Simulation summary

Crystal & Space group & observed & Method & Result \\
\hline
Cu3Mg2Zn & P63/mmc & - & r2SCAN meta-GGA & width of the hyperbolic range of photon energy 0.00 eV; chroma C* 6; lightness L* 89; redness a* 0.00; yellowness b* 6; least plasma energy over polarisations 4.68 eV \\
TaTc(211) surface & Pm-3m & - & r2SCAN meta-GGA & work function 3.90 eV \\
MoSiV2(210) surface & P42/mmc & - & r2SCAN meta-GGA & surface energy 2.93 J/m2 \\
AgAuK2S2 & P21/c & - & r2SCANh & formation energy -0.87 eV/atom \\
gallium niobate & I41md & - & HSE06 hybrid DFT & calculated least direct gap 3.52 eV; density 5.80 g/cm³; energy above competing phases 71 meV/atom \\
Ti2Nb3Co4CuGe5 & I-4m2 & - & r2SCAN, harmonic & lowest optical phonon at Γ (negative if imaginary) by r2SCAN 80 cm⁻¹; highest phonon at Γ without the LO shift by r2SCAN 345 cm⁻¹; lowest phonon among the waves that double the cell (negative if imaginary) by r2SCAN 40 cm⁻¹; most imaginary phonon (negative, or 0 if there is none) by r2SCAN 0 cm⁻¹; top of the phonon spectrum by r2SCAN 348 cm⁻¹; mean phonon frequency by r2SCAN 219 cm⁻¹ \\
NiSi2YZn & P4/nmm & - & r2SCAN meta-GGA & calculated band gap 0.00 eV \\
beta-hafnium oxide phosphate & - & - & r2SCAN meta-GGA & density 5.52 g/cm³; energy above competing phases 6 meV/atom; cohesive energy 6.58 eV/atom \\
O9Pb3Sb4 & R3 & - & HSE06 hybrid DFT & formation energy -1.16 eV/atom \\
CaAgBiTe3 & P3m1 & - & r2SCAN meta-GGA & formation energy -0.72 eV/atom \\
Hg3O & P3121 & - & r2SCAN+D4 & density 12.52 g/cm³; energy above competing phases 29 meV/atom \\
N5Nd4Ta & C2/m & - & r2SCAN meta-GGA & formation energy -1.49 eV/atom \\
BaGe2P2 & P42mc & volume = 24.66 Å³/atom (diffraction) & r2SCAN+rVV10 & volume 24.7 Å³/atom \\
In2Ni2O8ScSn & C2/m & - & r2SCAN meta-GGA & net magnetic moment 0.26 μB/atom \\
CmTiMoO6 & Pna21 & - & HSE06, on the structure from r2SCAN+U, of the electrons alone, at long wavelengths & refractive index 2.373; birefringence 0.078 \\
Ba4Bi2O12TaY & P2/m & - & r2SCAN meta-GGA & volume 15.8 Å³/atom \\